With CHGNet 0.3.0 (machine-learned potential), we obtain for SnCuPF in P4/mmm, tetragonal a bulk modulus B of 71 GPa.

With mBJ, we obtain for CdZnS2 in P3m1 (+1% biaxial strain in the (0001) plane, other dimensions held) a conduction-band effective mass of 0.27 mₑ.

Calculations on TiV2NbSi8 in Pmm2, orthorhombic ((001) biaxial strain, ε = +2%) with r2SCAN meta-GGA yield a volume of 14.0 Å³ per atom.

With DFT-LDA, we obtain for CTi2O6 in C2, monoclinic (remark: doubtful) a conduction-band effective mass of 1.84 mₑ.

With MACE-MPA-0 (machine-learned potential), we obtain for Pt2LiIn in P4/mmm a volume of 16.0 Å³ per atom.

With rSCAN, we obtain for titania (TiO2) in P3_121, trigonal (uniaxially strained by -1% along [0001]) (remark: doubtful) an orientationally averaged effective hole mass (harmonic average) of 1.696 mₑ. Measurements on unstrained TiO2 (anatase, I41/amd) find a hole mass of 0.8 m_e.

With DFT (PBEsol), we obtain for titanium(III) phosphate (TiPO4) in Cmcm, orthorhombic (remark: doubtful) a N(E) within ~0.4 eV of EF of 0.267 states/eV per atom.

With MACE-MPA-0 (machine-learned potential), we obtain for TiGeSi2O8 in Imm2 a lowest zone-center optical phonon frequency (negative if imaginary) of 170.7 cm-1.

Calculations on ordered Mg0.5Zn0.5O in P-6m2, hexagonal (uniaxially strained by +1.6% along [0001]) with PBEsol+D3(BJ) yield a volume of 11.1 Å³ per atom.

Calculations on BaSb2 in P21/m (+1.2% uniaxial strain along [001]) with DFT (PBEsol) yield a volume of 34.2 Å³ per atom.

Calculations on Cs2LiMnC6N6 in Fm-3m, cubic (uniaxially strained by -1% along [110]) with DFT (PBE) yield a mass density of 2.612 g/cc, a mean distance to the closest neighbouring atom of 1.616 angstrom, a min. N–1NN distance of 1.177 angstrom, a longest N bond length in the first coordination shell of 1.177 angstrom and an average Poisson strain of 0.431 %.

With PET-OMAD-S (machine-learned potential), we obtain for ordered In0.75Ga0.25N in Pm-3m, cubic a G_VRH of 106.5 GPa, a Young's modulus E in the Hill approximation of 266.4 GPa, an elastic tensor component C11 of 281.2 GPa, an elastic tensor component C12 of 127.2 GPa, an elastic tensor component C44 of 132.3 GPa and a Poisson's ratio (Hill) of 0.251.

With DFT-LDA, we obtain for Mn2AlC2 in Cmmm, orthorhombic (at the lattice parameters of Mn2AlB2) a computed band gap Eg of 0.00 eV.

With DFT (PBEsol), we obtain for beta-Sn3N4 in P63/m (-4.5% uniaxial strain along [0001], other dimensions held) a uniaxial stress (tension positive) of -13.00 GPa.

Calculations on GaAlAsBi in R3m (-0.5% biaxial strain in the (11-20) plane) with DFT-LDA yield a N(E) within ~0.2 eV of EF of 0.060 states/eV per atom, an energy relative to the unstrained structure of 0.423 meV/atom and an avg. in-plane stress (+ = tension) of -0.561 GPa.

With HSE06@PBE, we obtain for barium yttrium tantalate (Ba2YTaO6) in P4/mmm, tetragonal (uniaxially strained by -1% along [110]) a computed lowest direct band-gap energy E_dir of 4.321 eV. Experimentally, unstrained Ba2YTaO6 (Fm-3m) has a band gap of 4.6 eV (powder, diffuse reflectance).

With DFT (PBE), we obtain for LiYTe2 in R3m, rhombohedral an enthalpy of formation of -1.05 eV/atom.

Calculations on indium(I) bromide (InBr) in Cmcm, orthorhombic (at the lattice parameters of InI) with HSE06 hybrid DFT yield a computed band gap Eg of 1.80 eV. Experiment gives unstrained InBr (Cmcm) a band gap of 2.13 eV (single crystal, 2 K, wavelength-modulated absorption).

With PET-MAD-S 1.6 (machine-learned potential), we obtain for gallium(III) nitride (GaN) in P-6m2, hexagonal a volume of 9.8 Å³ per atom. As measured, GaN (P63mc) has a volume of 11.52 Å³/atom (diffraction).

With DFT-LDA, we obtain for CoFePt2Ni4 in Pmmm, orthorhombic a net magnetic moment μ of 0.94 μB/atom.

Calculations on SmLaSb2Te2 in P4mm, tetragonal ((100) biaxial strain, ε = +0.75%) with PET-OMat-S (machine-learned potential) yield a volume of 30.7 Å³ per atom.

With DFT (PBEsol), we obtain for Fe in Fm-3m (remark: doubtful) an elastic tensor component C44 of 269.8 GPa, a Poisson's ratio (Hill) of 0.250, a speed of sound (longitudinal, polycrystalline) of 7.813 km s⁻¹, a transverse acoustic velocity vT in polycrystalline form of 4.510 km s⁻¹ and an elastic-constant Debye temperature TD of 695.3 K. In the lab, Fe (Im-3m) shows a Poisson's ratio of 0.286 (300 K), a longitudinal speed of sound of 5.96 km/s (bulk (plate) velocity), a transverse speed of sound of 3240 m/s (298 K, Armco iron) and a Debye temperature of 457 K (calorimetric, from low-temperature heat capacity).

Calculations on ordered Ga0.5Al0.5P0.25As0.75 in P-4m2, tetragonal ((001) biaxial strain, ε = -1%) with DFT-LDA yield a conduction-band effective mass of 0.10 mₑ.

With DFT (PBEsol), we obtain for ZrGeSi4O12 in C2, monoclinic (remark: doubtful) an orientationally averaged effective hole mass (harmonic average) of 2.507 mₑ.